Simulation summary

hexagonal HfNiP (P6$_3$/mmc, hexagonal) | GGA-PBEsol | volume 14.1 Å³/atom
CaAsP (Pm) | MACE-MPA-0 (machine-learned potential) | volume 21.7 Å³/atom
tetragonal CaSc$_2$In$_3$ (P4/mmm, tetragonal) | GGA-PBEsol | volume 23.4 Å³/atom
orthorhombic Zr$_5$TiNbBi (Amm2, orthorhombic) | PET-OMat-S (machine-learned potential) (remark: doubtful: it relaxed to a cell whose proportions differ from the given one's by over 8%) | volume 22.0 Å³/atom
cubic LiTaRuSi (F$\bar{4}$3m, cubic) | SevenNet-0 (machine-learned potential) | volume 14.0 Å³/atom
orthorhombic BaMg$_2$S$_3$ (Immm, orthorhombic) | HSE | volume 23.0 Å³/atom
monoclinic Sc$_3$AsS$_2$ (C2/m, monoclinic) | r²SCAN | volume 18.7 Å³/atom
orthorhombic Li$_4$OBr$_2$ (Fmmm, orthorhombic) | r²SCAN | volume 14.9 Å³/atom
orthorhombic Sr$_2$Au$_3$Ag (Fmmm, orthorhombic) | GGA-PBEsol | volume 24.6 Å³/atom
triclinic Ta$_8$Nb$_5$ (P$\bar{1}$, triclinic) | r²SCAN | volume 18.0 Å³/atom
hexagonal Mg$_6$Y$_2$Zr (P6/mmm, hexagonal) | WC | volume 24.2 Å³/atom
Sr4RhAg2 (C2/m) | MACE-MPA-0 (machine-learned potential) | volume 34.3 Å³/atom
monoclinic SmNbO$_4$ (C2/c, monoclinic) | MACE-MPA-0 (machine-learned potential) | volume 13.4 Å³/atom
tetragonal MgCd$_4$O$_5$ (I4/m, tetragonal) | GGA-PBEsol | volume 12.3 Å³/atom
Zr3O (P6322) | MACE-MPA-0 (machine-learned potential) | volume 18.3 Å³/atom [experiment: Zr3O (R-3c): volume = 17.83 Å³/atom (diffraction)]
monoclinic Pd$_{10}$CdNi (C2/m, monoclinic) | GGA-PBEsol | volume 14.6 Å³/atom
monoclinic MgYPd$_4$SnPb (C2/m, monoclinic) | GGA-PBEsol | volume 18.1 Å³/atom
hexagonal WPt$_3$ (P6$_3$/mmc, hexagonal) | r²SCAN | volume 15.3 Å³/atom
triclinic Lu$_3$In$_3$Te$_2$Se$_4$ (P1, triclinic) | r²SCAN | volume 30.4 Å³/atom
monoclinic In$_4$As$_3$PS$_8$Se$_8$ (C2, monoclinic) | GGA-PBEsol | volume 26.3 Å³/atom
orthorhombic YSc$_4$Hf (Amm2, orthorhombic) | GGA-PBEsol | volume 24.2 Å³/atom
monoclinic NbMo$_4$CuAl$_2$ (Pm, monoclinic) | GGA-PBEsol | volume 15.0 Å³/atom
NbNi5 (P-1) | PET-OMat-S (machine-learned potential) | volume 11.9 Å³/atom
monoclinic Sb$_2$Te$_3$ (C2/m, monoclinic) | r2SCAN+D3(BJ) | volume 32.8 Å³/atom [experiment: Sb2Te3 (R-3m): volume = 31.24 Å³/atom (diffraction)]